When monoclinic Sn₄SSe₂Te [Pm] (constrained to the Ge₄SSe₂Te lattice) is calculated with rev-vdW-DF2 (remark: doubtful), the average DOS within approximately ±0.2 eV of the Fermi level is 0.060 states/eV per atom. When tetragonal Zn₄GeSiO₈ [I4̄] is calculated with HSE06@PBE, the computed band gap is 4.25 eV. When monoclinic Ag₂ZnSiSe₄ [C2] (C2 ordered phase) is calculated with PBE, the ΔE vs. I4̄ order is 81.02 meV per atom. When trigonal AgInSn [P3m1] is calculated with PET-OMat-S (machine-learned potential), the E_f is 0.03 eV atom⁻¹. When Lu4GaNbO10 [Cc] is calculated with r2SCAN, the electron effective mass m* is 0.59 mₑ. As measured, NbN (Fm-3m) has a volume of 10.47 Å³/atom (diffraction). When NbN [Fm-3m] is calculated with r2SCAN, the volume per atom is 10.7 Å³ per atom. When trigonal HgZnS₂ [P3m1] (ε_[112̄0] = -1.5%, uniaxial) is calculated with HSE06@PBE, the computed band gap is 1.41 eV. When trigonal Zn₃SeTe₂ [P3m1] (under biaxial strain of +1% in the (0001) plane) is calculated with HSE06@PBE, the computed band gap is 1.47 eV. We ran HSE06@PBE on triclinic Sn₃Ge₃Si₆N₁₆ [P1] ((010) in-plane biaxial strain of -2.25%, no out-of-plane cell relaxation) and found that its computed band gap is 4.37 eV. When monoclinic SnSi₅Ge₆ [C2] is calculated with PBE, the lowest zone-center optical phonon frequency (negative if imaginary) is 75.27 1/cm. When tetragonal BaNi₂GeSi [I4mm] is calculated with PET-OMat-S (machine-learned potential) (remark: without LO-TO splitting), the highest optical phonon frequency at Γ is 350 1/cm. When rhombohedral InAlSb₂ [R3m] is calculated with PBE, the electron effective mass m* is 0.04 mₑ. We ran PW91 on tetragonal CaSnZr₂O₆ [P4/mmm] and found that its electron effective mass m* is 0.72 mₑ. We ran PBE on a 2D sheet of molybdenum disulphide (remark: doubtful) and found that its hole effective mass (harmonic mean over directions) is 3.061 mₑ. When AgAl3 [C2/m] (started as P-1) is calculated with PBE+D3(BJ) (remark: doubtful: it includes the strain energy of another functional's geometry), the E_f is 0.00 eV atom⁻¹. When spinel nickel germanate (under biaxial strain of -1.6% in the (001) plane) is calculated with rigid-ion Morse (force field), the volume per atom is 10.0 Å³ per atom.